DFT results

| Crystal | Symmetry | System | Method | Remark | Result | experiment |
|---|---|---|---|---|---|---|
| karrooite (MgTi2O5) | - | (001)-oriented surface, t_film = 10.1 Å | hybrid DFT (HSE06) | - | calculated bandgap 3.9 eV | bulk MgTi2O5 (pseudobrookite, Cmcm): band gap 3.4 eV |
| NbSSe | - | nanosheet | DFT (LDA) | doubtful | DOS within ~0.4 eV of EF 0.657 states/eV per atom | - |
| (001) rock salt RbCl surface | - | t_film = 6.5 Å | DFT (LDA) | - | electron affinity 1.6 eV | RbCl (Fm-3m): electron affinity 0.5 eV (film, photoelectric yield with synchrotron radiation) |
| MoSi2-type Au2Al | I4/mmm | - | PET-OMAD-S (machine-learned potential) | - | ΔEf -0.3 eV per atom | Au2Al (γ): formation enthalpy -104.7 kJ/mol |
| (0001) rhombohedral Ni3S2 surface | - | t_film = 4.7 Å | DFT-PBE | - | E_vac − EF 5.3 eV | - |
| PbGeO3 | C2/m | - | HSE06@PBE | - | calculated bandgap 2.0 eV | PbGeO3 (phase not stated): optical gap 3.94 eV (powder, nanostructure, flower-like microstructures of nanorods 100-300 nm wide, optical absorption edge) |
| Al6AsP2Sb3 | Cm | - | DFT-PBEsol | - | ρ 3.663 g/cm³; mean nearest-neighbour distance 2.464 angstrom; lattice parameter a 7.157 angstrom; cell parameter along the b axis 12.40 angstrom; c-axis lattice parameter 7.190 angstrom; β (conventional cell) 109.4 deg | - |
| Pt4SSe3Te4 | P3m1 | - | PBE+D3(BJ) | - | DOS within ~0.4 eV of EF 0.348 states/eV per atom | - |